Calculated properties

| Formula | Space group | Method | Result | experiment |
|---|---|---|---|---|
| CsBi3S5 | Pnma, orthorhombic | r2SCAN+rVV10 | Cs-site Vzz -10.9 ×10²¹ V/m²; Cs-site field-gradient asymmetry parameter 0.61; absolute value of eQV_zz/h at the cesium nucleus 0.902 MHz; highest pure quadrupole resonance frequency of cesium 0.186 MHz | - |
| LaMg3P3 | R-3, rhombohedral | r2SCAN meta-GGA | C15 -5.0 GPa | - |
| HP-Bi2O3 | - | r2SCAN meta-GGA | shear modulus μ 32.8 GPa; E 77.9 GPa; Poisson's ratio σ 0.19; crystallographic density Dx 9.64 g/cc; bulk modulus of elasticity 41.5 GPa; universal anisotropy index A^U 0.22 | bulk modulus = 32.8 GPa (equation of state from high-pressure diffraction); Bi2O3 (phase not stated): density = 9.044 g/cm³ (from fused basic nitrate); Bi2O3 (β (tetragonal)): Young's modulus = 90 GPa (490 nm film on fused quartz, (021) oriented, nanoindentation) |
| WPd2Pt3 | P2/m | r2SCAN meta-GGA | ε2 at 0.5 eV excluding the intraband (Drude) term 115; ε2 at 0.75 eV excluding the intraband (Drude) term 77; ε2 at 1 eV excluding the intraband (Drude) term 59; ε2 at 1.25 eV excluding the intraband (Drude) term 45; ε2 at 1.5 eV excluding the intraband (Drude) term 38; ε2 at 2 eV excluding the intraband (Drude) term 33 | - |
| SrCeBr6 | C2/m, monoclinic | r2SCAN+rVV10 shifted to the HSE06 gap | computed excess of the optical onset over the energy gap 0.16 eV; direct-transition absorption onset at α = 10 × 10⁴ cm⁻¹ 2.66 eV; direct absorption coefficient at 589 nm 0.00 per μm; ideal solar cell efficiency η (thickness L = 0.5 μm, direct absorption) 11.1 % | - |
| Ta5Ru6Cu | Immm, orthorhombic | r2SCAN meta-GGA | bare intraband plasma frequency ħω_p 3.04 eV; minimum principal-axis bare plasma energy ħω_p,min 2.52 eV; lowest plasmon energy 15.96 eV; absorptance averaged over the solar spectrum in the opaque limit 43 %; daylight transmission at 10 nm thickness 16 %; width of the energy range where the principal components of Re ε differ in sign 0.00 eV | - |
| Ca4Pt2N | I4/mmm, tetragonal | r2SCAN meta-GGA | total DOS at the Fermi energy calculated with SOC 0.47 per eV per atom; binding energy per atom relative to free atoms (SOC included) 4.13 eV/atom | - |
| Li3CmSe3 | R-3 | HSE06 hybrid DFT | computed band-gap energy 3.5 eV | - |
| La6C2NF3 | C2/m, monoclinic | r2SCAN meta-GGA | Bader partial charge averaged over La sites 1.46 e; Bader partial charge averaged over C sites -2.07 e; Bader partial charge averaged over N sites -1.86 e; Bader partial charge averaged over F sites -0.91 e | - |
| CsC6 | P6_3/mmc, hexagonal | r2SCAN meta-GGA | intraband plasma frequency 4.89 eV; Fermi-surface rms average of vF 7.47 ×10⁵ m/s; resistivity–mean free path product (ρλ) 16.1 ×10⁻¹⁶ Ω m²; lowest free-carrier plasma energy 2.35 eV; maximum plasma energy ħω_p 5.75 eV; electrical resistivity times electron mean free path (ρ·λ) for transport along the best axis 12.1 ×10⁻¹⁶ Ω m² | - |
| C10H15CaNO9P2 | P-1, triclinic | r2SCAN+rVV10 | energy above the convex hull 156 meV per atom; cohesive energy Ec 4.87 eV/atom; crystallographic density Dx 1.78 g/cc | - |
| Sr2Ir3CuSn4 | P-4m2 | r2SCAN meta-GGA | total DOS at the Fermi energy calculated with SOC 0.60 per eV per atom | - |
| Dy6Ni2Sn | Immm, orthorhombic | r2SCAN meta-GGA | shear modulus μ 24.9 GPa; E 65.6 GPa; Poisson's ratio σ 0.32; crystallographic density Dx 8.88 g/cc; bulk modulus of elasticity 60.3 GPa; universal anisotropy index A^U 0.05 | - |
| CaWN3 | C2/m, monoclinic | r2SCAN meta-GGA | compression modulus 125 GPa | - |
| CsTh2(PO4)3 | C2/c | r2SCAN meta-GGA | electron effective mass 30.00 mₑ | - |
| RhPt2 | Immm | r2SCAN meta-GGA | avg. Im ε_inter for λ from 800 to 2500 nm 71 | - |